First-principles data

1. wolframite-type nickel tungstate: PBE0 (remark: of the electrons alone, at long wavelengths) optical index n 2.20, refractive index anisotropy (Δn) 0.122
2. rock-salt NaCl (Fm-3m): r2SCAN0 (remark: of the electrons alone, at long wavelengths) optical index n 1.53, refractive index anisotropy (Δn) 0.000; vs experimental value: refractive index 1.53 (visible light)
3. YAP (yttrium orthoaluminate): PBE (remark: of the electrons alone, at long wavelengths) optical index n 2.03, refractive index anisotropy (Δn) 0.0360; vs experimental value: refractive index 1.938 (at 589 nm), size of the birefringence 0.017 (single crystal, at 589 nm)
4. BeAlSiO₄(OH) (No. 14): PBE+D3 (remark: of the electrons alone, at long wavelengths) optical index n 1.70, refractive index anisotropy (Δn) 0.0200; vs experimental value: refractive index 1.66 (euclase, at 589 nm, anisotropic crystal), size of the birefringence 0.02 (euclase, at 589 nm, natural mineral)
5. HoFeO3 (Pnma), on the r2SCAN structure: HSE06 (remark: on the structure from r²SCAN, of the electrons alone, at long wavelengths) optical index n 2.23, refractive index anisotropy (Δn) 0.0546; vs experimental value: size of the birefringence 0.042 (orthorhombic perovskite, at 633 nm)
6. rock salt magnesium sulfide (No. 225): r2SCAN (remark: of the electrons alone, at long wavelengths) optical index n 2.21, refractive index anisotropy (Δn) 0.000; vs experimental value: refractive index 2.271 (B1, at 589 nm)
7. 3C-silicon carbide (No. 216): LDA (remark: of the electrons alone, at long wavelengths) optical index n 2.63, refractive index anisotropy (Δn) 0.000; vs experimental value: refractive index 2.6525 (cubic, at 589 nm, 300 K, high purity, defect free); SiC (moissanite, P63mc): size of the birefringence 0.043 (synthetic)
8. B2 thallium(I) chloride: PBE (remark: of the electrons alone, at long wavelengths) optical index n 2.25, refractive index anisotropy (Δn) 0.000; vs experimental value: refractive index 2.25 (printed as n_e)
9. rock-salt RbI (Fm-3m): r2SCAN (remark: of the electrons alone, at long wavelengths) optical index n 1.63, refractive index anisotropy (Δn) 0.000; vs experimental value: refractive index 1.64
10. Ca₂InNbO₆ (No. 14): PBE0 (remark: of the electrons alone, at long wavelengths) optical index n 2.02, refractive index anisotropy (Δn) 0.0207
11. sodium ditungstate (No. 64): HSE06 (remark: of the electrons alone, at long wavelengths) optical index n 1.71, refractive index anisotropy (Δn) 0.165
12. Ca₂AlNbO₆ (No. 14): r2SCANh (remark: of the electrons alone, at long wavelengths) optical index n 2.01, refractive index anisotropy (Δn) 0.0146
13. α-zinc molybdate: PBEsol (remark: of the electrons alone, at long wavelengths) optical index n 1.95, refractive index anisotropy (Δn) 0.0739
14. α-bismuth triborate (No. 5): BLYP (remark: it relaxed far from the starting structure; of the electrons alone, at long wavelengths) optical index n 1.81, refractive index anisotropy (Δn) 0.185; vs experimental value: refractive index 1.7806 (at 589 nm, least principal value)
15. calcium metaniobate (No. 60): PBE (remark: of the electrons alone, at long wavelengths) optical index n 2.15, refractive index anisotropy (Δn) 0.150; vs experimental value: refractive index 2.1 (along b, immersion in S-Se melts)
16. 1T-ZrS2 (P-3m1), on the r2SCAN+rVV10 structure: r2SCAN+rVV10 with independent particles and G0W0's gap, at long wavelengths optical index n 2.79, refractive index anisotropy (Δn) 0.371; vs experimental value: refractive index 3.14 (in the basal plane)
17. BaEr₂ZnO₅ (No. 62): HSE06+D3 (remark: of the electrons alone, at long wavelengths) optical index n 1.99, refractive index anisotropy (Δn) 0.0148
18. rutile (titanium dioxide): LDA (remark: of the electrons alone, at long wavelengths) optical index n 2.82, refractive index anisotropy (Δn) 0.238; vs experimental value: refractive index 2.903 (rutile, at 589 nm, higher of two principal indices), size of the birefringence 0.287 (rutile, mean value)
19. lithium fluoride (No. 225): RPBE (remark: of the electrons alone, at long wavelengths) optical index n 1.42, refractive index anisotropy (Δn) 0.000; vs experimental value: refractive index 1.3915 (cubic, at 589 nm, 298 K)
20. cubic silver molybdate: revPBE (remark: of the electrons alone, at long wavelengths) optical index n 2.18, refractive index anisotropy (Δn) 0.000
21. BaY2ZnO5 (Pnma): revPBE+D3 (remark: of the electrons alone, at long wavelengths) optical index n 2.13, refractive index anisotropy (Δn) 0.0255
22. 2H-tin disulfide: B3LYP (remark: it relaxed far from the starting structure; of the electrons alone, at long wavelengths) optical index n 2.05, refractive index anisotropy (Δn) 0.833; vs experimental value: refractive index 2.85 (in the basal plane), size of the birefringence 0.69 (CdI2 type, single crystal, at 690 nm)
23. monoclinic gallium(III) oxide, r²SCAN-relaxed geometry: r2SCAN with independent particles and G0W0's gap, at 589 nm optical index n 1.84, refractive index anisotropy (Δn) 0.0227; vs experimental value: refractive index 1.92 (at 589 nm)
24. B1 rubidium fluoride: revPBE+D3 (remark: of the electrons alone, at long wavelengths) optical index n 1.43, refractive index anisotropy (Δn) 0.000; vs experimental value: refractive index 1.394 (at 750 nm)